Li2CoCr3O8 [P-1]; PBE+U; cell volume per atom 10.1 Å³/atom
ZnCdMg2Se4 [P3m1]; PBEsol; average electron effective mass 0.12 mₑ
H4ScNF4 [I4/mcm], at 2 GPa; PBE+D3(BJ) (remark: doubtful); directional harmonic mean hole mass ⟨1/m_h*⟩⁻¹ 1.568 mₑ
NiPtGe2 [Pmn21], -1% biaxial strain in the (001) plane; WC; DOS within ~0.2 eV of E_F 0.345 states/eV per atom; strain energy E_s 2.481 meV per atom; ⟨σ_∥⟩ (tension positive) -2.431 GPa
antiperovskite SnSc3C; PBE (remark: without LO-TO splitting); highest phonon wavenumber at q = 0 (without LO–TO splitting) 493 cm^-1
FeCo3 [P-6m2]; PBE; DOS within ~0.2 eV of E_F 1.058 states/eV per atom; mean Fermi velocity ⟨v_F⟩ 2.569 10⁵ m/s; DOS spin polarization near E_F -63.27 %; largest on-site spin moment 2.431 μ_B; unscreened plasma energy averaged over polarisation directions 5.425 eV; ω_p (basal plane) 5.439 eV
NiBaSTe [Pmm2], at 4 GPa; PBEsol; longest Te–neighbour distance in the first coordination sphere 2.492 Å; volumetric change -6.333 %
Zr2Hf3C2N3 [Cm], +3% biaxial strain in the (100) plane; PET-OMAD-S (machine-learned potential); cell volume per atom 12.4 Å³/atom
IrCo [R-3m]; PBE; net magnetic moment μ 0.00 μB per atom
fluorite CaF2, -1.2% biaxial strain in the (001) plane; PBEsol (remark: without LO-TO splitting); highest phonon wavenumber at q = 0 (without LO–TO splitting) 334 cm^-1 [expt.: unstrained CaF2 (fluorite, Fm-3m): highest zone-centre phonon = 320 cm⁻¹ (Raman spectroscopy)]
VSnSe4 [P-3m1]; LDA (VWN); DOS within ~0.2 eV of E_F 0.461 states/eV per atom; DOS spin polarization near E_F 63.08 %; largest on-site spin moment 1.176 μ_B
Nb2AlScO8 [C222], +3.6% biaxial strain in the (010) plane, other dimensions held; r2SCAN (remark: doubtful); directional harmonic mean hole mass ⟨1/m_h*⟩⁻¹ 2.011 mₑ
Sn4S5Se3 [Cm]; PBEsol; cell volume per atom 24.3 Å³/atom
HfSi5N8 [I-4]; GFN1-xTB (tight binding) (remark: without LO-TO splitting); highest phonon wavenumber at q = 0 (without LO–TO splitting) 855 cm^-1
AlScN2 [C2/m]; PBEsol; cell volume per atom 9.8 Å³/atom
GaInTe2 [P-6m2], +0.8% biaxial strain in the (0001) plane; PBE+D3(BJ); strain energy E_s 0.766 meV per atom; ⟨σ_∥⟩ (tension positive) 0.559 GPa
MgCaH4 [P21/m], -0.75% biaxial strain in the (010) plane; WC; calculated min. direct gap 2.962 eV
MgCd3S2Se2 [Amm2]; revPBE+D3(BJ); directional harmonic mean hole mass ⟨1/m_h*⟩⁻¹ 0.321 mₑ
SnGe [F222], -3.6% biaxial strain in the (100) plane; PBEsol; longest Sn–neighbour distance in the first coordination sphere 3.154 Å; strain perpendicular to the (100) plane 3.797 %
Sr4As2O [I4/mmm], -1.5% uniaxial strain along [110]; PET-OMAD-S (machine-learned potential); cell volume per atom 26.5 Å³/atom
cubic perovskite BaGeO3 [Pm-3m], at 8 GPa; SCAN (remark: doubtful: the gap is so narrow that the bands may be crossed or inverted); calculated min. direct gap 0.283 eV
Ga3AlN2P2 [P3m1], +2.4% biaxial strain in the (0001) plane, other dimensions held; PET-OMat-S (machine-learned potential); strain energy E_s 12.08 meV per atom; ⟨σ_∥⟩ (tension positive) 4.843 GPa
GaIn6P7 [R3m]; SevenNet-0 (machine-learned potential); wavenumber of the lowest-lying optical phonon at the Brillouin zone centre (negative if imaginary) 31.87 cm^-1
B2 FeCo; PBEsol (remark: doubtful); C44 143.7 GPa
alpha-Sr3P2O8 [R-3m], +1% uniaxial strain along [11-20]; WC; cell volume per atom 12.6 Å³/atom [expt.: unstrained Sr3P2O8 (R-3m): volume = 12.69 Å³/atom (diffraction)]
Ni2Pt3Fe [Pmmm]; WC; net magnetic moment μ 0.91 μB per atom
SnCuEr [F-43m]; PBEsol; net magnetic moment μ 0.91 μB per atom
tetragonal SiS2 [I-42d]; LDA (remark: without LO-TO splitting); highest phonon wavenumber at q = 0 (without LO–TO splitting) 548 cm^-1 [expt.: SiS2 (bulk chain structure of edge-sharing tetrahedra, Ibam): highest zone-centre phonon = 630 cm⁻¹ (Raman)]
GaIn3N4 [Cm], +1.2% biaxial strain in the (001) plane; PBE; cell volume per atom 15.1 Å³/atom
TaScP2 [P63/mmc]; PET-MAD-S 1.6 (machine-learned potential); formation energy from the elements -1.20 eV per atom
δ3-MoN, -2% biaxial strain in the (0001) plane; MACE-MPA-0 (machine-learned potential) (remark: doubtful); strain energy E_s 20.42 meV per atom; ⟨σ_∥⟩ (tension positive) -17.93 GPa
SbB5P6 [Amm2]; r2SCAN+D3(BJ); calculated band-gap energy 0.00 eV